Calculated properties

r2SCAN-L run on Rh2ZnB2 [I4/mmm] finished: average volume per atom = 11.0 Å³/atom
LDA run on In3GaSe4 [Cmcm] finished: average volume per atom = 25.1 Å³/atom
r²SCAN run on PtNiGeSi [Pmm2] finished: average volume per atom = 13.9 Å³/atom
OFR2 run on Mg3YZn4 [P4/mmm] finished: average volume per atom = 18.2 Å³/atom
r2SCAN+rVV10 run on FeCo2AlC [P4/mmm] finished: average volume per atom = 10.5 Å³/atom
PET-OMat-S (machine-learned potential) run on ZrTi3N2 [Imma], at 2 GPa finished: average volume per atom = 13.3 Å³/atom
MACE-MPA-0 (machine-learned potential) run on La3FeSb [P4mm] finished: average volume per atom = 28.9 Å³/atom
r²SCAN run on rutile IrO2 finished: average volume per atom = 10.6 Å³/atom; vs experiment: volume = 10.68 Å³/atom (diffraction)
rVV10 run on Hf2SSe3 [P-1] finished: average volume per atom = 25.7 Å³/atom
GGA-PBEsol run on CdZn3STe3 [R3m] finished: average volume per atom = 27.0 Å³/atom
GGA-PBEsol run on Mg2STe [R3m] finished: average volume per atom = 27.5 Å³/atom
HSE12s run on Sc8Zr2ZnHg [I4/mmm], -1% uniaxial strain along [110] finished: average volume per atom = 23.5 Å³/atom